DFT results

| Compound | Symmetry | Case | Theory | Result | observed |
|---|---|---|---|---|---|
| monoclinic YCuS2 | Cm, no. 8 | - | PBEsol | lattice constant a 6.688 Å; lattice constant b 3.862 Å; lattice constant c 6.036 Å; density 4.613 g/cm³; mean distance to the nearest neighbour 2.379 Å; mean distance from S to its nearest neighbour 2.298 Å | - |
| monoclinic Mg4TaNbN6 | Cm, no. 8 | +0.8% (100) biaxial strain | r²SCAN | lattice constant a 5.911 Å; lattice constant b 10.21 Å; lattice constant c 5.282 Å; density 4.743 g/cm³; mean distance to the nearest neighbour 1.977 Å; shortest distance from Mg to its first shell of neighbours 2.079 Å | - |
| C49 TiSi2 | - | - | r²SCAN | lattice constant a 3.528 Å; lattice constant b 13.51 Å; lattice constant c 3.565 Å; density 4.066 g/cm³; mean distance to the nearest neighbour 2.489 Å | density = 3.85 g/cm³ (C49, X-ray); TiSi2 (Cmcm): a = 3.55, b = 13.49, c = 3.55 Å (film, X-ray diffraction, on the paper's own axes) |
| BeZn3Te4 | I-42m | - | r²SCAN | lattice constant a 6.001 Å; lattice constant c 11.98 Å; density 5.508 g/cm³; mean distance to the nearest neighbour 2.534 Å; mean distance from Te to its 4 nearest neighbours 2.599 Å | - |
| FrTl2NbS4 | I-42m | +0.8% uniaxial strain along [110] | r²SCAN | lattice constant a 7.785 Å; lattice constant c 8.618 Å; density 5.424 g/cm³; mean distance to the nearest neighbour 2.660 Å; shortest distance from Tl to its first shell of neighbours 3.132 Å; longest distance from Tl to its first shell of neighbours 3.151 Å | - |
| GaAl2N3 | Imm2 | at 3 GPa | r²SCAN | lattice constant a 3.107 Å; lattice constant b 9.320 Å; lattice constant c 4.389 Å; density 4.331 g/cm³; mean distance to the nearest neighbour 1.888 Å; shortest distance from N to its first shell of neighbours 1.875 Å | - |
| Hf3TiPd2 | P4mm | -0.8% biaxial strain in the (001) plane | r²SCAN | lattice constant a 3.197 Å; lattice constant c 10.80 Å; density 11.97 g/cm³; mean distance to the nearest neighbour 2.829 Å; shortest distance from Hf to its first shell of neighbours 2.860 Å; longest distance from Hf to its first shell of neighbours 3.547 Å | - |
| cubic Mg3ZnTe4 | P-43m, no. 215 | - | r²SCAN | lattice constant a 6.380 Å; density 4.149 g/cm³; mean distance to the nearest neighbour 2.720 Å; shortest distance from Te to its first shell of neighbours 2.677 Å; longest distance from Te to its first shell of neighbours 2.792 Å | - |
| 4H-ZnS | P63mc | -0.8% uniaxial strain along [0001] | r²SCAN | lattice constant a 3.815 Å; lattice constant c 12.36 Å; density 4.154 g/cm³; mean distance to the nearest neighbour 2.327 Å; shortest distance from Zn to its first shell of neighbours 2.325 Å; longest distance from Zn to its first shell of neighbours 2.332 Å | unstrained ZnS (4H, P63mc): a = 3.82, c = 12.48 Å; unstrained ZnS (phase not stated): density = 4.102 g/cm³ |
| rhombohedral Al5P4Sb | R3m, no. 160 | +0.5% (0001) biaxial strain | r²SCAN | lattice constant a 3.982 Å; lattice constant c 48.64 Å; density 2.838 g/cm³; mean distance to the nearest neighbour 2.394 Å; shortest distance from Sb to its first shell of neighbours 2.557 Å; longest distance from Sb to its first shell of neighbours 2.652 Å | - |
| rhombohedral CuPtF6 | R-3, no. 148 | - | r²SCAN | lattice constant a 4.943 Å; lattice constant c 13.75 Å; density 6.379 g/cm³; mean distance to the nearest neighbour 1.957 Å; shortest distance from Pt to its first shell of neighbours 1.952 Å; longest distance from Pt to its first shell of neighbours 1.952 Å | - |
| monoclinic Ba4SrAu2S7O | Cm, no. 8 | +3% (100) biaxial strain | HSE06 | lattice constant a 12.70 Å; lattice constant b 9.941 Å; lattice constant c 8.357 Å; density 5.145 g/cm³; mean distance to the nearest neighbour 2.489 Å; shortest distance from Ba to its first shell of neighbours 2.494 Å | - |
| orthorhombic MnFe2Ge3 | Cmmm, no. 65 | - | r²SCAN | lattice constant a 4.986 Å; lattice constant b 8.684 Å; lattice constant c 4.102 Å; density 7.189 g/cm³; mean distance to the nearest neighbour 2.496 Å | - |
| orthorhombic Ge2Sn4SiC | Amm2, no. 38 | -1.6% strain applied along the [100] axis | r²SCAN | lattice constant a 4.059 Å; lattice constant b 8.271 Å; lattice constant c 11.88 Å; density 5.499 g/cm³; mean distance to the nearest neighbour 2.332 Å; shortest distance from Ge to its first shell of neighbours 2.074 Å | - |
| TiPtSi | F-43m | - | r²SCAN | lattice constant a 5.871 Å; density 8.898 g/cm³; mean distance to the nearest neighbour 2.542 Å; mean distance from Si to its 4 nearest neighbours 2.542 Å | - |
| orthorhombic Hf2TaNbGe2 | Immm, no. 71 | - | r²SCAN | lattice constant a 3.819 Å; lattice constant b 3.882 Å; lattice constant c 14.76 Å; density 11.78 g/cm³; mean distance to the nearest neighbour 2.752 Å; mean distance from Ge to its 9 nearest neighbours 2.782 Å | - |